Calculated properties

Task: estimate the r²SCAN on HSE06 geometries result for C substituting for N (C_N) in Si2N2O (Cmc21, No. 36) (charge 0, spin 1/2, about C1 symmetry, nucleus: Si with 1 O at 1.62 Å, 2 N at 1.72 to 1.73 Å and 1 C at 1.81 Å, 1.81 Å from the atom with the most spin).
Answer: spin-up minus spin-down electron count in the atom's Voronoi cell 0.010 electrons

Task: estimate the ωB97M-V/SMD//B3LYP-D4 with no outer waters result for the aqueous-phase displacement of H2O from the [Ni(H2O)6]²⁺ ion by I⁻ to form [NiI(H2O)5]⁺ (remark: this method missed its lab check; the method's mean absolute error on like measurements is 8.1 log units).
Answer: log10 of the stability constant at 25 °C 3.8 and ΔG°_rxn(25 °C) -21.6 kJ/mol

Task: estimate the transition-state theory on rev-vdW-DF2//r²SCAN+rVV10 result for the reaction Hf(NMe2)4 → C8H23HfN4* + H* (by C-H scission; Hf(NMe2)4 = tetrakis(dimethylamido)hafnium) at a full inhibitor layer of acetylacetone (enol) (bound by Hacac → C5H7O2* + ½ H2; 2.5 per nm²), less one molecule per cell, on pristine Ru(0001) (1.57 nm² periodic slab, gas held at 10 Pa) (remark: not checked against measurements; with estimated vibrations).
Answer: lg(k/s⁻¹) for the reaction starting from the adsorbed state, 250 °C 4.9

Task: estimate the r²SCAN with HSE06 band edges result for Bi substituting for Hf (Bi_Hf) in monoclinic HfO2 (P21/c, No. 14) (remark: a charge may not be stable; such peaks were too low in GaN; this method missed its lab check on levels).
Answer: vertical emission energy for radiative electron capture by the 0 state 3.02 eV

Task: estimate the RPBE result for SrAg2Ge2 (I4/mmm, No. 139).
Answer: a 4.5715 Å and lattice parameter c 11.0047 Å
As measured, it has a = 4.45, c = 10.85 Å (diffraction).

Q: What does DFT-r2SCAN give for B migration by the interstitial mechanism in InGaZnO4 (P2/m) (with its cations ordered, path: the lowest for long-range travel along one line, charge +3) (remark: a rival form or path lies close; not checked against measurements)?
A: The activation volume for migration (positive when the barrier increases with pressure) is 2.4 Å^3, the dE_m/dε for in-plane biaxial strain, (001) plane (ε > 0 in tension) is -20 meV/% and the slope of the hopping barrier versus tensile strain for uniaxial loading along [100] is -27 meV/%.

Task: estimate the DFT-r2SCAN result for Sn substituting for Ti (Sn_Ti) in anatase (TiO2).
Answer: net atomic charge of Sn from Bader analysis, defect charge state +2 2.63 e and net atomic charge of Sn from Bader analysis, defect charge state 0 2.66 e

Task: estimate the DFT-HSE06 result for O on N's site in a stack of monoclinic HfO2(001) between TaN(001) electrodes (4.3 Å inside the electrode from interface 1, at a site bonded to 6 Ta, 7.5×10¹³ per cm²) (remark: one site in one model; unstable Bader basins).
Answer: Q_Bader(O) -1.44 e

Q: What does rev-vdW-DF2 give for TaCp(CO)3 adsorbed on Al-terminated Al3Ta(110)?
A: The longest intra-adsorbate C-C bond length is 1.43 Å and the longest C-O bond length in the adsorbate is 1.45 Å.

Task: estimate the DD-r²SCAN result for a native O interstitial next to interstitial H (O_i–H_i) in HfZrO4 (Pc, No. 7) (ordered alloy, lowest-energy configuration for each charge state) (remark: not checked against measurements).
Answer: P_min (q = -1, EF at VBM), lowest principal value of the elastic dipole tensor Pij (P > 0 for expansion) 7.3 eV, median eigenvalue of Pij for q = -1 and EF = Ev (positive = lattice expansion) 12.9 eV and most positive principal value of the elastic dipole tensor for charge state -1, Fermi level pinned at the VBM (positive for an expansive defect) 19.3 eV

Task: estimate the RPBE//rev-vdW-DF2 result for the elementary step Ti(NH)F* → TiF* + NH* on TiN(100) with mixed N/Ti termination (remark: this method puts whole depositions too far uphill).
Answer: reaction energy at infinite separation of the adsorbed species 2.03 eV

Q: What does HSE06 on r²SCAN+rVV10 geometries give for silicon replacing aluminum paired with carbon replacing nitrogen at the 180-degree domain wall on (10-10) in wurtzite AlN (IDB*-type inversion domain wall (zigzag), defect in the 0 charge state at (0.333, 0.667, 0) and (-0.333, 0.333, 0) of the non-polar reference cell, areal defect density 1/93 Å⁻², flat-wall migration) (remark: not checked against measurements)?
A: The largest overall uphill energy for the domain wall to get past the defect, easier of the two directions is 3.420 eV, the overall migration barrier of the domain wall past the defect in the harder direction is 3.478 eV and the domain-wall motion barrier without the defect, for the same wall area is 3.071 eV.

Task: estimate the CCSD(T)//ωB97X-D3(BJ) result for the gas-phase dissociation tBuCOOH → (CH3)3CCO + OH (parent molecule: pivalic acid) (remark: not checked against measurements).
Answer: dissociation energy at 0 K 4.59 eV

Task: estimate the ωB97M-V/SMD//B3LYP-D4 result for the first transition state in the aqueous cleavage of the Si-O bond of Si(OH)3-OGe(OH)3 (a cluster model of SiGe's oxide) by water (3 further explicit waters, in pure water, associative path; at this point: Si-O forms).
Answer: WBI(Si–O_leaving) 0.71, intrinsic atomic orbital partial charge on the central silicon atom 1.90 e, intrinsic atomic orbital (IAO) charge of the departing oxygen -0.98 e and Wiberg bond index of the forming Si–O bond 0.22

Task: estimate the r²SCAN+rVV10//rev-vdW-DF2 result for CO_ad → Cad + O_ad on the (111) surface of Ir (remark: the same calculation in rev-vdW-DF2 missed its lab check).
Answer: forward barrier Ea,fwd, referenced to the adsorbed reactant 3.24 eV and Ea,app (from the gas-phase reactant) 0.82 eV

Task: estimate the DFT-PBEsol result for the band of the bend of CH bonded to two C and Hf (the 5th highest in wavenumber of 5 such; 2 modes per cell) at the reacting site after the step O-H* + Hf(MeCp)2Me(OMe) → O-Hf(MeCp)2(OMe)* + CH4 on Q³ α-cristobalite SiO2(101) surface (4.9 SiOH nm⁻²) (simulation cell of 1.6 nm²) (remark: not checked against measurements; the product may have lower forms; rough, from few k-points).
Answer: absolute IR intensity A per cell (E ∥ surface, both directions summed) 93 km/mol